GGA-PBEsol gives Cu2S (Pn-3m) a V/N of 19.5 Å3/atom. Experimentally, Cu2S (P43212) has a volume of 15.02 Å³/atom (diffraction).